Calculated properties

formula & symmetry & experimental value & functional & average volume per atom [Å³/atom] \\
\hline
SnRh$_{2}$Sc & Fm$\bar{3}$m & - & DFT (PBE) & 16.8 \\
ReCu$_{3}$Ba$_{4}$O$_{12}$ & R$\bar{3}$m & - & DFT (r2SCAN) & 13.4 \\
NiZnLa$_{2}$O$_{5}$ & Ima2 & - & r2SCAN+U & 13.7 \\
double perovskite OsLuBa$_{2}$O$_{6}$ & - & - & DFT (PBE) & 14.6 \\
BaAlO$_{4}$B & Pnma & - & DFT (r2SCAN) & 11.9 \\
Pr3Au5In & P63/mcm & - & DFT (r2SCAN) & 24.0 \\
Zn$_{3}$GdP$_{3}$ & P6$_{3}$/mmc & - & r2SCAN+rVV10 & 19.3 \\
MnCsCl$_{4}$ & P4/mbm & - & r2SCAN+U+rVV10 & 30.0 \\
strontium yttrate (SrY$_{2}$O$_{4}$) & Cmcm & SrY2O4 (Pnma): volume = 14.58 Å³/atom (diffraction) & DFT (r2SCAN) & 14.9 \\
ReScB$_{4}$ & P6/mmm & - & DFT (r2SCAN) & 9.1 \\
LuRb$_{3}$Br$_{6}$ & P2$_{1}$/c & - & DFT (PBE) & 40.7 \\
NiSbO$_{4}$ & I4$_{1}$md & - & DFT (r2SCAN) & 10.5 \\
Mg2CrO4 & Fd-3m & - & DFT (PBE) & 10.5 \\
FeCsSi$_{2}$O$_{6}$ & P1 & - & r2SCAN+U & 16.5 \\
PbCaSr & Pnma & volume = 35.84 Å³/atom (diffraction) & DFT (r2SCAN) & 35.6 \\
CuLa$_{3}$GeS$_{7}$ & P6$_{3}$ & volume = 22.41 Å³/atom (296 K, diffraction) & r2SCANh & 22.9 \\
GaSeBr & P3m1 & - & r2SCAN+rVV10 & 27.3 \\
Hg3AsS4Cl & P63mc & - & r2SCAN+rVV10 & 24.1 \\
AuAgK$_{2}$I$_{6}$ & C2/m & - & r2SCAN+rVV10 & 38.3 \\
CoHfF6 & P-1 & - & r2SCAN+U & 15.1 \\
NpNiB4 & P4/mmm & - & DFT (r2SCAN) & 10.0 \\
TcCoCl$_{6}$ & R$\bar{3}$ & - & r2SCAN+U & 21.6 \\
LaSrRbI$_{6}$ & P312 & - & r2SCAN+rVV10 & 52.0 \\
MgMn2MoO6 & R3 & - & DFT (r2SCAN) & 10.8 \\